1. Au2SbAsTe2 (P21/c), temperature: 300: r2SCAN+rVV10 lattice thermal conductivity along the most conductive direction at room temperature (BTE, r2SCAN) 3.62 W/m·K, isotropic average of the lattice thermal conductivity tensor at room temperature without isotopic disorder (phonon Boltzmann equation, r2SCAN meta-GGA) 2.55 W/m·K, Γ_4ph/Γ_total of heat-carrying phonons at room temperature (r2SCAN, BTE) 8.7 %, phonon mean free path at 50% cumulative lattice thermal conductivity at room temperature (BTE, r2SCAN) 53.0 nm, BTE-calculated LTC along the a axis at room temperature using r2SCAN 2.81 W/m·K, b-axis lattice thermal conductivity at room temperature from the Boltzmann transport equation with r2SCAN 1.32 W/m·K
2. trigonal hafnium aluminum carbide Hf5Al6C9 (P-3m1, no. 164): r²SCAN magnetic moment 0.00 μ_B/atom
3. orthorhombic molybdenum ruthenium aluminum boride Mo2RuAl4B2 (Pmmn, no. 59): r²SCAN enthalpy of formation -0.57 eV atom⁻¹
4. cubic ScCo4In intermetallic (F-43m, no. 216): r²SCAN highest magnetic moment on any atom 1.86 μ_B, spontaneous magnetization 0.90 T, magnitude of the spin polarization at the Fermi level 60 %, lowest energy among non-FM spin configurations, referenced to FM 52 meV per magnetic atom
5. orthorhombic NbTlO2Br2 (Amm2, no. 38): DD-RSH-CAM with spin-orbit coupling theoretical minimum direct energy gap less the fundamental gap with the dielectric-dependent range-separated hybrid DD-RSH-CAM 0.13 eV
6. rhombohedral lanthanum neodymium aluminum oxide LaNdAl2O6 (R32, no. 155): HSE enthalpy of formation -3.42 eV atom⁻¹
7. perovskite barium zirconium sulfide (Pnma, no. 62), (001) slab: r2SCAN+rVV10 specific surface energy 0.76 J/m2
8. trigonal ordered GeSiBr0.5Cl0.5 (P-3m1, no. 164): rev-vdW-DF2 enthalpy of formation -0.39 eV atom⁻¹
9. K2HgZn2SnTe6 (C2/c): HSE theoretical bandgap energy 1.12 eV
10. cubic RuBe4Al intermetallic (F-43m, no. 216): r2SCAN with the coupling to phonons linear specific heat coefficient at the r2SCAN level 6.95 mJ/(mol K²)
11. rhombohedral ordered CuGa0.4Al0.6O2 (R-3m, no. 166): HSE theoretical minimum direct band gap 3.90 eV
12. NiAs-type manganese selenide: r²SCAN bulk modulus B0 70 GPa
13. monoclinic silver copper oxide AgCuO2 (P21/c, no. 14): r²SCAN ρ 7.30 g/cm^3, energy relative to competing phases 25 meV/atom, energy of cohesion 3.60 eV atom⁻¹
14. Mg3VO4 (P2/c): r2SCAN+U ρ 4.11 g/cm^3, energy relative to competing phases 4 meV/atom
15. orthorhombic ZnSiAsP (I212121, no. 24): strained cells' levels (r2SCAN, without spin-orbit coupling) deformation potential constant E1 for electrons 1.9 eV
16. hexagonal magnesium tantalum nitride MgTaN2 (P63/mmc, no. 194): r²SCAN vF (rms) 3.59 10⁵ m/s, unscreened plasma frequency along a 2.83 eV, ωp,b 2.83 eV, plasma frequency ωp along c 2.27 eV
17. triclinic GaSO3Cl2F (P1, no. 1): r2SCAN+rVV10 ρ 2.52 g/cm^3, energy relative to competing phases 33 meV/atom, energy of cohesion 3.79 eV atom⁻¹
18. hexagonal YAlO3 (P63/mmc): r²SCAN atomic volume 11.8 Å³ per atom; vs experiment: volume = 12.34 Å³/atom (diffraction)
19. Na8Pd4TeS7 (Pm): HSE theoretical bandgap energy 1.70 eV
20. orthorhombic hafnium rhenium boride HfReB4 (Pbam, no. 55): r²SCAN enthalpy of formation -0.56 eV atom⁻¹
21. InTi2C MAX phase: linear response in r2SCAN electron-phonon coupling constant λ (r2SCAN) 0.13
22. orthorhombic calcium zinc oxide CaZn3O4 (Pmn21, no. 31): r²SCAN theoretical bandgap energy 1.84 eV
23. orthorhombic CaNiGa2 intermetallic (Cmcm, no. 63): r2SCAN+rVV10 width of the energy window where the principal components of Re ε differ in sign 0.00 eV, chroma in the L*a*b* color space 6, lightness in CIE L*a*b* colour space 75, red–green coordinate a* 5, color coordinate b* 3, minimum ħω_p over polarizations 3.89 eV
24. zircon-type ZrSiO4, temperature: 300: r²SCAN lattice thermal conductivity along the most conductive direction at room temperature (BTE, r2SCAN) 24.18 W/m·K, isotropic average of the lattice thermal conductivity tensor at room temperature without isotopic disorder (phonon Boltzmann equation, r2SCAN meta-GGA) 21.96 W/m·K, Γ_4ph/Γ_total of heat-carrying phonons at room temperature (r2SCAN, BTE) 4.0 %, phonon mean free path at 50% cumulative lattice thermal conductivity at room temperature (BTE, r2SCAN) 54.3 nm, BTE-calculated LTC along the a axis at room temperature using r2SCAN 20.22 W/m·K, b-axis lattice thermal conductivity at room temperature from the Boltzmann transport equation with r2SCAN 20.22 W/m·K; vs experiment: thermal conductivity = 0.0401 W/(cm K) (zircon, single crystal, in the basal plane, 318.7 K, natural crystal with some impurity)
25. rhombohedral holmium silver sulfide HoAgS2 (R-3m, no. 166): r2SCAN+rVV10 atomic volume 20.9 Å³ per atom; vs experiment: HoAgS2 (P21): volume = 21.78 Å³/atom (diffraction)
26. monoclinic beryllium tin arsenide Be2SnAs5 (P2/m, no. 10), temperature: 300: Boltzmann equation in PET-MAD, on a structure that the potential relaxed and DFT didn't κC/(κP + κC) at room temperature (phonon BTE, ML potential) 0.47 %, relative contribution of four-phonon processes to the scattering of heat-carrying modes at room temperature, from the Boltzmann transport equation with a machine-learned potential 6.2 %, phonon mean-free-path at a normalised accumulated thermal conductivity of 0.5 at room temperature (Peierls–Boltzmann equation, ML interatomic potential) 109.5 nm, lattice thermal conductivity κa at room temperature (Boltzmann transport, ML potential) 10.61 W/m·K, b-axis lattice thermal conductivity at room temperature (machine-learned interatomic potential, phonon BTE) 29.94 W/m·K, lattice thermal conductivity κL in the c direction at room temperature from the phonon BTE with a machine learning interatomic potential 6.30 W/m·K
27. orthorhombic CuBF5 (P212121, no. 19): r2SCAN+U+rVV10 magnetic moment 0.00 μ_B/atom
28. monoclinic barium molybdenum oxide Ba3Mo2O8 (C2/c, no. 15): r2SCAN+U theoretical minimum direct band gap 1.44 eV
29. orthorhombic bismuth iridium oxide Bi3IrO7 (Cmcm, no. 63), (011) slab: r²SCAN specific surface energy 0.68 J/m2
30. hexagonal SiC3 (P63mc, no. 186): r²SCAN bulk modulus B0 161 GPa
31. monoclinic Zr6TeS17 (Pm, no. 6): r2SCAN+rVV10 magnetic moment 0.00 μ_B/atom
32. MgPtSi (Pnma): r²SCAN median-to-maximum ratio of the plasma frequencies along the three principal axes 0.94, α_sol (flat surface) 36 %, T_vis (daylight, 10 nm thick film) 32 %, −Re(ε)/Im(ε) at a wavelength of 633 nm 0.60, reflectance R at λ = 633 nm 66 %, 633 nm reflectivity contrast between light polarizations 11 points